{"compound": "Sr2MoCrO6", "space_group": "P4/mmm", "system": "+2% biaxial strain in the (001) plane", "method": "LDA", "remark": "not the ground state", "volume [A^3/atom]": 11.7}
{"compound": "ZnAl", "space_group": "Cm", "method": "GGA-PBE", "volume [A^3/atom]": 15.9}
{"compound": "tungsten phosphide", "space_group": "P-6m2", "system": "at a pressure of 10 GPa", "method": "GGA-PBE", "volume [A^3/atom]": 14.1, "lab value": "WP (Pnma) at ambient pressure: volume = 14.39 Å³/atom (diffraction)"}
{"compound": "BaSrNb2O6", "space_group": "Fm-3m", "system": "biaxial ε_∥ = +1.5%, (001) plane", "method": "CHGNet 0.3.0 (machine-learned potential)", "volume [A^3/atom]": 14.3}
{"compound": "YMn3Co", "space_group": "R-3m", "method": "GGA-PBE", "volume [A^3/atom]": 16.1}
{"compound": "RbKFeF4", "space_group": "P4/mmm", "method": "PBE+U", "volume [A^3/atom]": 17.5}
{"compound": "Y3Sc3FeSb2", "space_group": "Amm2", "system": "+2% uniaxial strain along [010]", "method": "GGA-PBEsol", "volume [A^3/atom]": 23.7}
{"compound": "rhombohedral antimony selenide", "method": "r²SCAN+D4", "volume [A^3/atom]": 27.3, "lab value": "Sb2Se3 (Pnma): volume = 27.09 Å³/atom (diffraction)"}
{"compound": "Fe6PtAg", "space_group": "P4/mmm", "method": "GGA-PBEsol", "volume [A^3/atom]": 12.6}
{"compound": "yttrium tantalate", "space_group": "I-4m2", "system": "biaxial ε_∥ = +0.8%, (001) plane", "method": "MACE-MPA-0+D3(BJ) (machine-learned potential)", "volume [A^3/atom]": 15.1, "lab value": "unstrained YTaO4 (P2/c): volume = 12.25 Å³/atom (diffraction)"}
{"compound": "WNbC2", "space_group": "R-3m", "method": "PET-OMat-S (machine-learned potential)", "volume [A^3/atom]": 11.0}
{"compound": "ZrSi3O8", "space_group": "C222", "method": "GGA-PBEsol", "volume [A^3/atom]": 10.0}
{"compound": "lead diselenite", "space_group": "P2_1/c", "system": "ε_[010] = -1%, uniaxial", "method": "MACE-MPA-0 (machine-learned potential)", "volume [A^3/atom]": 17.7, "lab value": "unstrained PbSe2O5 (P21/c): volume = 15.58 Å³/atom (295 K, diffraction)"}
{"compound": "NaLiY2S4", "space_group": "P-1", "system": "P-1-ordered", "method": "r²SCAN", "volume [A^3/atom]": 21.4}
{"compound": "Co8Pt4Ge5", "space_group": "I4/m", "method": "GGA-PBE", "volume [A^3/atom]": 13.3}
{"compound": "Na2PdC2", "space_group": "P-3m1", "system": "biaxial ε_∥ = +2%, (0001) plane", "method": "PET-OMat-S (machine-learned potential)", "volume [A^3/atom]": 19.2}